Simulation summary

compound	symmetry	system	theory	remark	result	measured
trigonal Hg$_{2}$AsCl	P3m1	-	WC	-	average DOS within approximately ±0.2 eV of the Fermi level 0.279 states/eV per atom; mean magnitude of the group velocity on the Fermi surface 6.721 10⁵ m/s	-
rhombohedral W$_{3}$Fe	R$\bar{3}$m	-	DFT-PBEsol	-	average DOS within approximately ±0.2 eV of the Fermi level 0.783 states/eV per atom; mean magnitude of the group velocity on the Fermi surface 4.550 10⁵ m/s; electron spin polarization in an energy window around E$_{F}$ 28.65 %; maximum local spin moment 2.159 Bohr magnetons	-
hexagonal ordered Ta$_{0.5}$Nb$_{0.5}$N	P$\bar{6}$m2	under biaxial strain of +2% in the (0001) plane, other dimensions fixed	DFT-PBEsol	-	average DOS within approximately ±0.2 eV of the Fermi level 0.214 states/eV per atom; mean magnitude of the group velocity on the Fermi surface 4.436 10⁵ m/s	-
tetragonal Sr$_{3}$ZrTi$_{2}$O$_{9}$	P4/mmm	under biaxial strain of +3% in the (001) plane	DFT-PBE	-	mean atomic volume 14 Å3/atom	-
orthorhombic Na$_{2}$Te$_{3}$	Cmce	-	DFT-PBEsol	-	calculated band gap 0.4 eV	-
trigonal PdTeSe	P3m1	-	PBE+D3(BJ)	-	average DOS within approximately ±0.2 eV of the Fermi level 0.484 states/eV per atom	-
orthorhombic scandium oxide	Pna2$_{1}$	-	r²SCAN+SOC	doubtful	electron effective mass m* 7.31 m_0	-
hcp copper	-	under biaxial strain of -2.4% in the (11$\bar{2}$0) plane	DFT-PBE	-	average DOS within approximately ±0.2 eV of the Fermi level 0.316 states/eV per atom; mean magnitude of the group velocity on the Fermi surface 9.654 10⁵ m/s; average in-plane stress (σ$_{xx}$ + σ$_{yy}$)/2 (tensile > 0) -5.258 GPa	-
Ge8Si7C	Cm	-	DFT (LDA)	-	average DOS within approximately ±0.4 eV of the Fermi level 0.079 states/eV per atom	-
orthorhombic lithium tetrafluoronickelate(II)	Imma	-	PBE+U	-	unit-cell parameter a 5.848 angstrom; length of lattice vector b 6.006 angstrom; lattice parameter c 8.371 angstrom	-
tetragonal LaYAl$_{2}$O$_{6}$	P4/mmm	-	DFT-r2SCAN	-	calculated lowest direct band-gap energy E$_{dir}$ 4.049 eV	-
GaP	P63/mmc	-	GFN1-xTB (tight binding)	doubtful: it relaxed to a cell whose proportions differ from the given one's by over 8%; without LO-TO splitting	highest Γ-point phonon frequency 390 cm⁻¹	GaP (zinc blende, F-43m): highest zone-centre phonon 367.3 cm⁻¹ (300 K, Raman scattering)